NbTaO4 (Cmmm), at a pressure of 5 GPa by PET-OMat-S (machine-learned potential) -> volume 12 Å³ per atom
Y3SiF5 (P-62m) by GGA-PBEsol -> volume 17 Å³ per atom
MoNb3S7Se (P3m1), +1.5% (0001) biaxial strain by LDA -> theoretical band gap 0.0 eV
rutile HfO2, at a pressure of 6 GPa by GW (G0W0 from PBE) -> theoretical band gap 5.6 eV [measured: HfO2 (monoclinic, P21/c) at ambient pressure: band gap = 5.7 eV]
MoW2Te6, sheet by LDA+SOC -> ionization potential 4.8 eV
hexagonal diamond Si (P63/mmc), +1% uniaxial strain along [1-100] by PET-OMat-S (machine-learned potential) -> volume 21 Å³ per atom [measured: unstrained Si (Fd-3m): volume = 20.02 Å³/atom (diffraction)]
MnSO4 (Cmcm), +2.4% [010] uniaxial strain by GGA-PBE -> theoretical band gap 1.5 eV
SnGeSiSe6 (P2) by SevenNet-0 (machine-learned potential) -> lowest optical phonon at the zone centre (negative if imaginary) -40.10 cm⁻¹
AuInO (P4/mmm) by RPBE -> volume 19 Å³ per atom
rhombohedral GeTe, -1.5% (11-20) biaxial strain by GGA-PBEsol -> strain normal to the (11-20) plane 0.666 %
HfTiNb2O8 (Pmmm) by GGA-PBEsol -> net magnetic moment 0.0 μB per atom
Hg2MnS3 (I-4m2) by MACE-MPA-0 (machine-learned potential) -> volume 25 Å³ per atom
4H-ZnSe (P63mc) by PBE0@PBE -> theoretical smallest direct gap 3.117 eV [measured: ZnSe (F-43m): band gap = 2.8 eV (bulk)]
MgPbSSe (R3m) by mBJ -> theoretical smallest direct gap 1.999 eV
Co3MgO4 (P3m1) by GGA-PBEsol -> formation energy -1.1 eV per atom
Ba3PBi (P-6m2) by GGA-PBE (remark: doubtful: the gap is so narrow that the bands may be inverted) -> hole mass (harmonic mean over directions) 0.957 m_e